According to WC, NZr (No. 194) has a V/N of 12 A^3/atom. As measured, NZr (Fm-3m) has a volume of 11.99 Å³/atom (diffraction).
At the PBEsol level, Mg$_2$Sb$_2$Yb (No. 164) (remark: doubtful) shows a ΔE$_f$ of -0.7 eV per atom.
At the PBE0@PBE level, C$_2$HfSi (No. 156) shows a computed smallest direct gap of 2.659 eV.
At the vdW-DF2 level, CrF$_7$K$_3$ (No. 127) (ferromagnetic (100) sheets with alternating magnetization) shows a maximum site-projected spin moment of 1.816 Bohr magnetons and an E − E(FM start) of -0.24 meV per Cr atom.
According to vdW-DF-cx, H$_2$O$_3$S (No. 1) (remark: doubtful) has an orientationally averaged effective hole mass (harmonic average) of 3.342 m0.
At the PBE level, CdHgTe$_2$ (No. 115) (biaxial ε$_∥$ = +2%, (100) plane) (remark: without LO-TO splitting) shows a maximum zone-center phonon frequency (no LO-TO splitting) of 132 1/cm.
At the PBEsol level, GePd$_2$Pt$_2$Si (No. 47) shows a cell length a of 3.911 Å, a b of 3.961 Å, a c of 6.101 Å, a density ρ of 12.36 g/cm^3 and a ⟨d$_{NN}$⟩ of 2.462 Å.
According to PET-OMAD-S (machine-learned potential), Cu$_3$PS$_4$ (No. 6) (biaxial ε$_∥$ = -1.6%, (001) plane) has an E$_{strain}$ of 3.834 meV/atom and a direction-averaged in-plane stress σ$_{ip}$ (positive for tension) of -2.283 GPa.
At the HSE06@PBE level, a two-dimensional crystal of Al$_2$O$_4$Zn shows an ionization potential of 6.2 eV.
At the GFN1-xTB (tight binding) level, MoNbS$_8$W$_2$ (No. 156) (remark: doubtful: it relaxed to a cell whose proportions differ from the given one's by over 8%) shows a V/N of 17 A^3/atom.
According to optB86b-vdW, HfNiSi (No. 216) (+2.25% strain along the [001] axis, no transverse cell relaxation) (remark: without LO-TO splitting) has a maximum zone-center phonon frequency (no LO-TO splitting) of 300 1/cm.
According to AM05, HfZr3N4 (R-3m) has an average DOS within approximately ±0.2 eV of the Fermi level of 0.288 states/eV per atom.
At the rSCAN level, InNbO$_4$ (No. 119) (at 15 GPa) (remark: doubtful: it includes the strain energy of another functional's geometry) shows an enthalpy relative to the Cmmm phase of 168.0 meV/atom.
At the PBEsol level, InS (Fm-3m) shows a V/N of 22 A^3/atom. As measured, InS (Pnnm) has a volume of 23.29 Å³/atom (diffraction).
At the PBE level, CNNb$_2$ (No. 166) (biaxial ε$_∥$ = +0.5%, (10$\bar{1}$0) plane) shows a computed E$_g$ of 0.0 eV.
According to HSE06, a two-dimensional crystal of Bi$_3$SbTe$_6$ (+1.5% equibiaxial in-plane strain) has an electron affinity of 4.5 eV.
According to SCAN, C$_2$MoSi (No. 115) has a DOS at E$_F$ of 0.674 states/eV per atom and a mean magnitude of the group velocity on the Fermi surface of 4.002 10⁵ m/s.
According to PW91, Heusler Co$_2$FeSi (biaxial ε$_∥$ = +1%, (001) plane) has a computed E$_g$ of 0.0 eV.
According to PBE, GaInN$_3$Sc (No. 156) has a computed smallest direct gap of 0.924 eV.
At the LDA level, In$_3$O$_6$Sc (No. 146) (remark: doubtful) shows an orientationally averaged effective hole mass (harmonic average) of 1.937 m0.
At the HSE06 level, MnSbS3 (R-3) (-0.8% biaxial strain in the (0001) plane) shows a magnetic moment per atom of 0.0 Bohr magnetons per atom.
According to optB86b-vdW, Ge$_2$PbSi (No. 115) has a V/N of 27 A^3/atom.
At the PBEsol level, CoCuPt (No. 156) (biaxial ε$_∥$ = -1.6%, (0001) plane) shows a cell length a of 2.597 Å, a c of 6.369 Å, a density ρ of 14.18 g/cm^3, a ⟨d$_{NN}$⟩ of 2.528 Å, a shortest bond length from Pt to its first coordination sphere of 2.597 Å and a longest Pt–neighbour distance in the first coordination sphere of 2.687 Å.
At the r2SCAN level, O$_6$TiZr$_2$ (No. 21) shows a ΔE$_f$ of -3.3 eV per atom.
According to HSE06, AsClMg$_2$ (No. 160) (+3% biaxial strain parallel to (0001), zero out-of-plane strain) has a computed E$_g$ of 0.7 eV.
According to SevenNet-l3i5 (machine-learned potential), SrZn2Ga2 (P4/nmm) has a VRH shear modulus G of 15.63 GPa, a VRH Young's modulus of 42.45 GPa, a c$_{11}$ of 69.37 GPa, a c$_{12}$ of 32.28 GPa, a c$_{13}$ of 41.79 GPa and a c$_{33}$ of 81.23 GPa.
At the PBE level, BRe$_3$ (No. 63) (uniaxial strain ε = +2% along [100]) shows a cell length a of 2.961 Å, a b of 9.349 Å, a c of 7.293 Å, a density ρ of 18.74 g/cm^3, a ⟨d$_{NN}$⟩ of 2.245 Å and a shortest bond length from B to its first coordination sphere of 2.230 Å. Experiment gives BRe3 (Cmcm) a = 2.89, b = 9.313, c = 7.258 Å (diffraction, on the paper's own axes). Experiment gives unstrained BRe3 (orthorhombic, Cmcm) a density of 19.36 g/cm³ (theoretical density from lattice).
At the MACE-MPA-0 (machine-learned potential) level, Al3P2As (P-3m1) (+3% biaxial strain in the (0001) plane) shows an E$_{strain}$ of 14.42 meV/atom and a direction-averaged in-plane stress σ$_{ip}$ (positive for tension) of 4.440 GPa.
According to PBE, RuFeGa2 (P4/mmm) (at 6 GPa) has an average DOS within approximately ±0.2 eV of the Fermi level of 0.973 states/eV per atom, a mean magnitude of the group velocity on the Fermi surface of 3.161 10⁵ m/s and a spin polarization near the Fermi level of -55.30 %.
According to PET-MAD-S 1.6 (machine-learned potential), Hg$_2$SSe (No. 8) has a min. optical phonon freq. at Γ (imag. as negative) of 18.56 1/cm.
At the PBE level, AsInPt$_5$ (No. 123) shows a cell length a of 4.059 Å, a c of 7.155 Å, a density ρ of 16.42 g/cm^3, a ⟨d$_{NN}$⟩ of 2.637 Å, a shortest bond length from As to its first coordination sphere of 2.544 Å and a longest As–neighbour distance in the first coordination sphere of 2.544 Å. Measurements on it find a = 3.998, c = 7.06 Å (powder XRD).
At the PET-OMat-S (machine-learned potential) level, As$_3$Ga$_4$ (No. 166) shows a c$_{44}$ of 6.87 GPa, an isotropic Poisson ratio (VRH) of 0.446, a longitudinal sound velocity v$_l$ (polycrystalline) of 3.193 km/s, a v$_t$ (polycrystal) of 0.999 km/s and a Debye temperature from elastic constants of 124.8 K.